Within PET-OMat-S (machine-learned potential), olivine LiMnPO4 (-2.4% biaxial strain in the (001) plane) is found to have a volume of 10.8 Å³/atom. Experiment gives unstrained LiMnPO4 (Pnma) a volume of 10.81 Å³/atom (diffraction).

RuNbO4 in Cmmm (+2.4% uniaxial strain along [010]) was studied in DFT (PBEsol), where its volume equals 11.2 Å³/atom.

Within DFT (PBE), tetragonal Cd1 Ni2 Pr2 in No. 127 is found to have a volume of 22.1 Å³/atom. Experimentally, it has a volume of 21.60 Å³/atom (diffraction).

orthorhombic Mg1 O2 Sn1 in No. 74 (at 2 GPa) was studied in PBE+D3(BJ), where its volume equals 15.5 Å³/atom.